DFT results

GdF3 [P63/m]; OFR2; largest spin moment on one atom: 6.664 μB
AgNiIn₂ [P3m1, #156], at 16 GPa; r²SCAN; lattice constant a: 2.991 Å; lattice constant c: 8.530 Å; density: 9.958 g/cm³; mean distance to the nearest neighbour: 2.612 Å; shortest distance from Ni to its first shell of neighbours: 2.520 Å; longest distance from Ni to its first shell of neighbours: 2.569 Å
Sr₂TiSnO₆ [Fm3̄m, #225]; r2SCAN+rVV10; formation energy: -3.0 eV per atom
Cs₂CaSnO₄ [P1̄, #2], P-1 order; r²SCAN; formation energy: -2.0 eV per atom
TiMo [Pmmn, #59]; HISS+SOC; density of states within about 0.2 eV of the Fermi level: 0.638 states/eV per atom
In₄GeSb₂Te [I4̄2m, #121]; PBEsol; calculated band gap: 0.0 eV
SnGe [Amm2, #38]; AM05 (remark: doubtful: it includes the strain energy of another functional's geometry); formation energy: 0.1 eV per atom
NiCu₅ [P3̄m1, #164]; r²SCAN; magnetic moment: 0.1 μB per atom
Cu₂CdGeSeS₃ [P1, #1], P1 order with 67% unlike pairs; BLYP (remark: doubtful: it includes the strain energy of another functional's geometry); energy relative to the Cm order with 67% unlike pairs: 11.86 meV/atom
C₄S₆ [P2₁/c, #14]; PBEsol+D3(BJ) (remark: doubtful); electron effective mass: 1.60 electron masses
Zr₃Ti₃GaBi₂ [P6̄2m, #189], +1.6% biaxial strain in the (0001) plane; MACE-MPA-0 (machine-learned potential); volume: 21 Å³ per atom
Y₂Ga₄ScAlN₈ [Amm2, #38], -1% uniaxial strain along [001]; HLE16; calculated band gap: 2.4 eV
Hf₃SiO [Cmcm, #63], at 6 GPa; AM05; density of states within about 0.2 eV of the Fermi level: 0.299 states/eV per atom
Hg₂ZnSb₂ [P3m1, #156], +1% biaxial strain in the (0001) plane; r²SCAN; lattice constant a: 4.427 Å; lattice constant c: 7.784 Å; density: 8.924 g/cm³; mean distance to the nearest neighbour: 2.881 Å; shortest distance from Sb to its first shell of neighbours: 2.790 Å; longest distance from Sb to its first shell of neighbours: 3.153 Å
ScZrTaO6 [P-31c]; TPSS; calculated band gap: 3.5 eV
indium disilicate [C2/m, #12], +1.6% uniaxial strain along [001]; r²SCAN; volume: 12 Å³ per atom; vs experiment: unstrained In2Si2O7 (C2/m): volume 11.89 Å³/atom (300 K, diffraction)
PdZnIn₄ [P4/mmm, #123]; vdW-DF3-opt2; volume: 23 Å³ per atom
ScYAsSb [R3m, #160]; MACE-MPA-0 (machine-learned potential); volume: 25 Å³ per atom
Cs₂MgPb [Cmcm, #63]; B3LYP; calculated smallest direct gap: 0.856 eV
C7H9N [Fdd2], at 2 GPa; rVV10; volume: 8 Å³ per atom; vs experiment: C7H9N (Fdd2) at ambient pressure: volume 9.48 Å³/atom (120 K, diffraction)
PuSe2 [P4/nmm]; LDA; magnetic moment: 1.6 μB per atom
VIr4Ge3 [I4/mmm]; PBEsol; formation energy: -0.2 eV per atom
Cu3ZnAl2 [Imma], -3.6% biaxial strain in the (001) plane; MACE-MPA-0 (machine-learned potential); energy relative to the unstrained cell: 25.97 meV/atom; mean in-plane stress, positive in tension: -9.541 GPa
CH₅NO₂ [Pc, #7], at 4 GPa; HSE06+BSE; binding energy of the lowest direct exciton: 3.012 eV; refractive index at 589 nm with excitons: 1.660
SrMg₂As₂O₈ [P3̄, #147]; PBEsol; volume: 16 Å³ per atom
Ru2CoPt4Cu [P4/mmm], -1.5% biaxial strain in the (001) plane, other dimensions held; r²SCAN; density of states within about 0.2 eV of the Fermi level: 0.879 states/eV per atom; spin polarisation near the Fermi level: -20.19 %; largest spin moment on one atom: 2.240 μB
NaSbV4O12 [P-1], +2% biaxial strain in the (001) plane; vdW-DF-cx; electron effective mass: 3.20 electron masses
Ti2VNi3 [R-3m], -2% uniaxial strain along [1-100]; PBEsol; calculated band gap: 0.0 eV
LaCuSb₂O₇Cl [P4/mmm, #123]; HSE06; calculated band gap: 0.0 eV
LaCoZn₃ [Pm3̄m, #221], at 15 GPa; r²SCAN; volume: 17 Å³ per atom
C₄H₇BrINTe₂ [Cc, #9]; ωB97X; calculated smallest direct gap: 7.315 eV
ScC3O6H3 [R3m]; PBEsol; formation energy: -1.4 eV per atom